First-principles data

Q: What does PBE0 give for Cd2Sn2As2BiSb [C2] (+1.2% uniaxial strain along [100])?
A: The cell volume per atom is 32 Å3/atom.

Task: estimate the B1WC result for tetragonal SnZn₃Te₄ [I4̄2m, #121].
Answer: cell volume per atom 31 Å3/atom

Task: estimate the AM05 result for chalcopyrite ZnSiP₂ (-1% uniaxial deformation along [110]).
Answer: cell volume per atom 19 Å3/atom

Q: What does HSE06 give for orthorhombic PtCo₂FeB₂ [Fmm2, #42]?
A: The cell volume per atom is 10 Å3/atom.

Q: What does r2SCAN give for Sr2SnO4 [P21/m]?
A: The cell volume per atom is 18 Å3/atom.

Experimentally, La2O3 (Ia-3) has a volume of 18.62 Å³/atom (diffraction).
Task: estimate the PET-OMAD-S+D3(BJ) (machine-learned potential) result for rhombohedral La₂O₃ [R3̄, #148].
Answer: cell volume per atom 18 Å3/atom

Task: estimate the PBEsol result for monoclinic In₃Ga₃P₅Bi [Cm, #8].
Answer: cell volume per atom 24 Å3/atom

When RbAuO2 (Cmcm) is measured, the volume is 20.89 Å³/atom (diffraction).
Task: estimate the r2SCAN+D3(BJ)-ATM result for RbAuO2 [Cmcm].
Answer: cell volume per atom 21 Å3/atom

Task: estimate the WC result for monoclinic Zr₂Cu₄Se₃S₃ [Cm, #8].
Answer: cell volume per atom 19 Å3/atom

Q: What does r2SCAN give for orthorhombic LiNaO [Cmmm, #65]?
A: The cell volume per atom is 13 Å3/atom.

Task: estimate the HSE06+D3(BJ) result for SnZr3S8 [C2/m].
Answer: cell volume per atom 22 Å3/atom

Q: What does PET-OMat-S (machine-learned potential) give for trigonal Al₂GaAs₃ [P3m1, #156]?
A: The cell volume per atom is 24 Å3/atom.

Task: estimate the PET-OMat-S (machine-learned potential) result for cubic PtCoGe [F4̄3m, #216].
Answer: cell volume per atom 15 Å3/atom

Q: What does AM05 give for AuScTe2 [I-42d]?
A: The cell volume per atom is 32 Å3/atom.

Task: estimate the r2SCAN result for monoclinic Hg₃Cd₃Se₂Te₄ [Cm, #8] (+1.2% uniaxial deformation along [010]).
Answer: cell volume per atom 33 Å3/atom

Q: What does GAM give for orthorhombic IrNbZr₂ [Ama2, #40]?
A: The cell volume per atom is 19 Å3/atom.

Task: estimate the r2SCAN result for monoclinic K₂GeSeTe [P2₁/m, #11].
Answer: cell volume per atom 36 Å3/atom

Task: estimate the OFR2 result for tetragonal AlRhMoNb [P4mm, #99].
Answer: cell volume per atom 15 Å3/atom

Q: What does BEEF-vdW give for HfSnSi2CGe3 [Cm]?
A: The cell volume per atom is 21 Å3/atom.

Q: What does HSE06 give for CsIrS2 [P-3m1]?
A: The cell volume per atom is 23 Å3/atom.

Q: What does r2SCAN give for orthorhombic In₃Co₃Ir₃HfLu₂ [Imm2, #44] (remark: not the ground state)?
A: The cell volume per atom is 17 Å3/atom.

Task: estimate the r2SCAN+SOC result for hexagonal ordered Ti₃In₀.₅Ga₀.₅ [P6̄m2, #187].
Answer: cell volume per atom 17 Å3/atom

Task: estimate the BEEF-vdW result for K3RbTl4S4 [P3m1].
Answer: cell volume per atom 35 Å3/atom

Task: estimate the PET-OMAD-S (machine-learned potential) result for Ga3P2Sb [P3m1].
Answer: cell volume per atom 23 Å3/atom